## K2WCuF6 (Fm-3m)
GGA-PBE results
total magnetic moment per atom: 0.0 Bohr magnetons per atom

## OsCaO3 (I4/mcm, No. 140), +2.25% [110] uniaxial strain
PET-MAD-S 1.6 (machine-learned potential) results
elastic strain energy: 3.257 meV atom⁻¹
axial stress under uniaxial loading (tensile positive): 3.868 GPa

## FeAgF4 (Cmmm, No. 65)
MACE-MPA-0 (machine-learned potential) results
incompressibility: 51 GPa

## Ni6FeMn (P4/mmm, No. 123), +1.5% biaxial strain parallel to (100), zero out-of-plane strain
DFT-LDA results
total magnetic moment per atom: 1.2 Bohr magnetons per atom

## In2Cu (I4/mmm, No. 139)
SevenNet-0 (machine-learned potential) results
ΔHf: 0.1 eV atom⁻¹

## ZrSi4C5 (P3m1)
GGA-PBEsol results
ΔHf: -0.1 eV atom⁻¹

## AlInScN3 (C2/m, No. 12)
GGA-PBE results
remark: doubtful
direction-averaged hole mass mh (harmonic mean): 0.540 m_0

## CsH (Pm-3m)
HSE06@PBE results
theoretical band-gap energy: 3.6 eV
experiment: CsH (Fm-3m): band gap = 4.4 eV (at zero pressure)

## CuCoNb (Imma, No. 74), biaxial ε∥ = +0.8%, (001) plane
GGA-PBEsol results
total magnetic moment per atom: 0.1 Bohr magnetons per atom

## GaScY2Ba4Se10 (Cm, No. 8)
optB88-vdW results
remark: doubtful: it includes the strain energy of another functional's geometry
ΔHf: -2.0 eV atom⁻¹

## Pd2PtFe (Fm-3m, No. 225), under 4 GPa
GGA-PBE results
total magnetic moment per atom: 1.0 Bohr magnetons per atom

## SnHgSeTe (R3m, No. 160)
SevenNet-l3i5 (machine-learned potential) results
isotropic shear modulus μ (Hill approximation): 8.38 GPa
VRH Young's modulus: 23.68 GPa
elastic stiffness constant C11: 63.07 GPa
elastic stiffness constant C12: 38.13 GPa
elastic stiffness constant C13: 35.97 GPa
elastic stiffness constant C33: 62.42 GPa

## Ti2Ta5C6Si (R3m, No. 160), using the Ta5V2C6Si cell parameters
GGA-PBEsol results
density of states within about 0.4 eV of the Fermi energy: 0.388 states/eV per atom

## RuSrO3 (Imma, No. 74), biaxial ε∥ = -3%, (001) plane
GGA-PBEsol results
total magnetic moment per atom: 0.3 Bohr magnetons per atom
experiment: unstrained RuSrO3 (orthorhombic): saturation moment per atom = 0.28 μB (low temperature)

## In2O (Pn-3m, No. 224)
GGA-PBEsol results
mean atomic volume: 21 Å³/atom

## MoNbS4, isolated sheet, uniaxially strained in-plane by +0.75%, normal to a shortest lattice vector
GGA-PBE results
density of states within about 0.2 eV of the Fermi energy: 0.475 states/eV per atom

## VTaO5 (I4mm, No. 107)
PET-MAD-S 1.6 (machine-learned potential) results
mean atomic volume: 17 Å³/atom
experiment: VTaO5 (Pnma): volume = 16.19 Å³/atom (diffraction)

## ZnCu7 (P2/m, No. 10), biaxial ε∥ = +0.8%, (001) plane
GGA-PBE results
D(EF): 0.282 states/eV per atom
elastic strain energy: 1.129 meV atom⁻¹
mean in-plane stress σ∥ (positive = tensile): 1.952 GPa

## BiSnSbS4 (R3m, No. 160)
DFT-LDA results
mean atomic volume: 23 Å³/atom

## AlP (P63/mmc, No. 194), under 2 GPa
rev-vdW-DF2 results
remark: doubtful
density of states within about 0.2 eV of the Fermi energy: 0.073 states/eV per atom

## rock salt LiBr, under 15 GPa
GGA-PBEsol results
theoretical smallest valence-to-conduction band gap at the same k-point: 6.022 eV
experiment: LiBr (Fm-3m) at ambient pressure: band gap = 7.9 eV

## Al3Zr4C6 (P63/mmc, No. 194), +1.5% [0001] uniaxial strain
r2SCAN meta-GGA results
average transverse strain: -0.251 %

## InCa3 (Fm-3m, No. 225)
GGA-PBEsol results
density of states within about 0.2 eV of the Fermi energy: 0.701 states/eV per atom
avg. Fermi velocity vF: 3.990 10⁵ m/s

## 15R-ZnS
HSE06 hybrid DFT results
theoretical band-gap energy: 3.5 eV
experiment: ZnS (β (cubic)): band gap = 3.6 eV (direct)